First-principles data

NaBC (space group P63/mmc); HSE; calculated minimum direct band gap 1.959 eV
ScLuS2BrCl (space group Pmm2); r2SCAN+D3(BJ); calculated minimum direct band gap 2.574 eV
ordered Mg0.5Hg0.5S (space group R-3m), under 4 GPa; GW (G₀W₀@r2SCAN); calculated minimum direct band gap 3.269 eV
BaS2 (space group I4/mcm); DD-PBE0; calculated minimum direct band gap 2.959 eV
Zr3TiSSe7 (space group P3m1), +0.5% (0001) biaxial strain; r2SCAN+D3(BJ); calculated minimum direct band gap 0.426 eV
Ti2PtS4Se2 (space group P3m1), on the lattice of Hf2PtS4Se2; optB88-vdW (remark: doubtful: the gap is so narrow that the bands may be crossed or inverted); calculated minimum direct band gap 0.139 eV
Al2CuAgO4 (space group P-6m2); GGA-PBEsol; calculated minimum direct band gap 1.986 eV
Li2PtH6 (space group Fm-3m), +2.4% biaxial strain in the (001) plane; mBJ; calculated minimum direct band gap 5.227 eV
AgCsPo (space group P4/nmm), +3% biaxial (001) strain at constant perpendicular cell length; GGA-PBEsol; calculated minimum direct band gap 0.362 eV
AlGa2ScN4 (space group P-4m2), -2% (110) biaxial strain; HSE; calculated minimum direct band gap 3.861 eV
WSTe (space group R3m); HSE06+D3(BJ); calculated minimum direct band gap 2.021 eV
Cd2YSbO6 (space group R3), [0001]–[11-20] shear strain: +0.75%; ωB97X; calculated minimum direct band gap 8.476 eV
Zn3PbSe2Te2 (space group Amm2), lattice fixed to that of PbCd3Se2Te2; BLYP; calculated minimum direct band gap 0.969 eV
SnPb2Se2Te (space group P-3m1), +4.5% (10-10) biaxial strain; HISS; calculated minimum direct band gap 0.700 eV; strain energy per atom 30.67 meV atom⁻¹; average in-plane normal stress (+ tensile, − compressive) 3.509 GPa
orthorhombic ZnSiN2 (space group Pna21), +1% biaxial (001) strain at constant perpendicular cell length; HSE; calculated minimum direct band gap 5.077 eV
wurtzite CdSe (space group P63mc), -0.5% (10-10) biaxial strain; r2SCAN0; calculated minimum direct band gap 2.491 eV; vs measured: unstrained CdSe (α, P63mc): band gap = 1.74 eV (298 K)
KCsH2S2 (space group Pm), -2% (100) biaxial strain; HISS; calculated minimum direct band gap 4.661 eV
PbPtZr (space group F-43m), lattice fixed to that of ZrPtSn; r²SCAN; calculated minimum direct band gap 1.848 eV
In6P2As3Sb (space group P-4m2); r²SCAN (remark: doubtful: the gap is so narrow that the bands may be crossed or inverted); calculated minimum direct band gap 0.132 eV
TlLaNa2I6 (space group R3), under 2 GPa; DD-RSH-CAM; calculated minimum direct band gap 4.544 eV
GaSF (space group R3m), at 2 GPa; DD-RSH-CAM; calculated minimum direct band gap 5.814 eV
Al4GeO8 (space group C2/m), -2% uniaxial strain along [100]; optB88-vdW; calculated minimum direct band gap 4.223 eV
Cs2KZrOH5 (space group I4mm), +1% uniaxial strain along [100]; DD-RSH-CAM+SOC; calculated minimum direct band gap 5.360 eV
RbLaTl2I6 (space group R3); r²SCAN; calculated minimum direct band gap 3.152 eV
AuNaRb2O (space group P4/mmm), lattice fixed to that of K2NaAuO; r2SCANh; calculated minimum direct band gap 1.387 eV
TiTeHI (space group R3m), on the lattice of TiSeHI; PBE0; calculated minimum direct band gap 2.810 eV
BaB2PbO6 (space group R-3); HSE; calculated minimum direct band gap 4.097 eV
B2AsSb (space group P-4m2); evGW0@PBEsol; calculated minimum direct band gap 1.415 eV
Ga5NP4 (space group Imm2), lattice fixed to that of Al5NP4; B3LYP; calculated minimum direct band gap 1.524 eV
SrI2 (space group P-62m); AM05; calculated minimum direct band gap 3.135 eV
ordered Cd0.25Zn0.75O (space group Pmm2); GGA-PBEsol; calculated minimum direct band gap 0.198 eV; vs measured: Cd0.25Zn0.75O (alloy, P63mc): band gap = 2.46 eV (film, near-band-edge luminescence)
TiMg2O4 (space group C2/m); RS-DDH; calculated minimum direct band gap 5.074 eV